Calculated properties

Task: estimate the GGA-PBEsol result for niobium monoboride (NbB) (space group Fm$\bar{3}$m).
Answer: atomic volume 12.0 Å³/atom
In experiments on NbB (Cmcm), the volume is 11.39 Å³/atom (diffraction).

Q: What does PET-OMat-S (machine-learned potential) give for Sb$_2$STe$_2$ (space group R$\bar{3}$m) (remark: doubtful: it includes the strain energy of another functional's geometry)?
A: The formation energy is -0.15 eV/atom.

Task: estimate the r²SCAN result for Sb$_\text{Ir}$ in Ba$_4$IrO$_6$ (space group R$\bar{3}$c) (1 out of 4).
Answer: lattice constant a 10.27 angstrom, lattice parameter c 12.69 angstrom, ⟨d⟩ from the doped site to its 6 NNs 2.032 angstrom and per-atom volume change ΔV/V$_0$ 1.016 %

Task: estimate the GGA-PBEsol result for Si$_\text{Ti}$ (12-fold site) in Ti$_5$Se$_4$ (space group I4/m) (1 out of 15).
Answer: ΔE$_{sub}$ 1.02 eV

Task: estimate the r²SCAN+rVV10 result for a neutral W vacancy in MoWS2Te2 (space group P-6m2) (24-atom cell, from the pure elements) (remark: doubtful: it includes the strain energy of another functional's geometry).
Answer: E$_f$ 5.62 eV

Q: What does GGA-PBEsol give for neutral Sc$_\text{Zr}$ in Sc$_2$ZrPd (space group P4/mmm) (supercell of 32 atoms)?
A: The electronic DOS in a window of about ±0.4 eV centered on the Fermi energy is 1.081 states/eV per atom.

Q: What does HSE give for neutral Va$_\text{Se}$ (site 2 of 2) in CdZn$_7$Se$_2$Te$_6$ (space group Pmm2) (supercell of 32 atoms)?
A: The theoretical widest gap in the density of states around E$_F$ is 2.139 eV and the theoretical occupied-unoccupied gap is 2.139 eV.

Q: What does r²SCAN give for YSc$_2$Hf$_3$CN$_5$ (space group Cm)?
A: The formation energy is -1.96 eV/atom.

Task: estimate the GGA-PBEsol result for a (001)-oriented surface of potassium hexabromoosmate(IV) (K$_2$OsBr$_6$) (space group C2/m) (11.9 Å thin film).
Answer: γ$_{surf}$ 0.07 J/m²

Task: estimate the MS-PBEl result for the (110) surface of MoCr (space group Pm-3m) (10.5 Å film).
Answer: electronic DOS in a window of about ±0.2 eV centered on the Fermi energy 0.822 states/eV per atom

Q: What does DFT-LDA give for neutral Va$_\text{Ir}$ in WIr$_3$ (space group Pm$\bar{3}$m) (32-atom simulation cell, W-rich chemical potentials) (remark: doubtful: it includes the strain energy of another functional's geometry)?
A: The E$_f$ is 3.18 eV.

Q: What does r²SCAN give for a sheet of NbSn2S4Se2 (space group C2/m) (1 layer) (remark: doubtful: it includes the strain energy of another functional's geometry)?
A: The formation energy is -0.62 eV/atom.

Q: What does GGA-PBEsol give for VFe$_5$C$_2$ (space group P2$_1$)?
A: The electronic DOS in a window of about ±0.4 eV centered on the Fermi energy is 1.099 states/eV per atom, the spin polarization near E$_F$ is -2.90 %, the maximum atom-resolved spin moment is 1.047 μ_B and the mixing enthalpy with respect to Pnma V$_3$C and Pnma Fe$_3$C is -46.98 meV per atom.

Q: What does r²SCAN+SOC give for neutral In$_\text{i}$ in La$_9$In$_3$C$_2$ (space group P$\bar{3}$m1) (supercell of 28 atoms)?
A: The electronic DOS in a window of about ±0.4 eV centered on the Fermi energy is 0.752 states/eV per atom.

Q: What does r²SCAN give for Zr$_4$CrZn$_3$ (space group P4/mmm)?
A: The C$_{33}$ is 144.3 GPa, the C$_{44}$ is 45.76 GPa, the ν (Hill average) is 0.339, the polycrystalline longitudinal elastic wave velocity v$_l$ is 4.971 km/s, the transverse acoustic velocity v$_T$ in polycrystalline form is 2.456 km/s and the elastic-constant Debye temperature T$_D$ is 312.9 K.

Q: What does PBEsol+DMFT give for Fe$_5$Sb$_4$ (space group I4/m)?
A: The maximum long-time d-shell magnetic moment in the paramagnetic phase is 1.494 μ_B and the largest instantaneous d-electron local moment is 2.225 μ_B.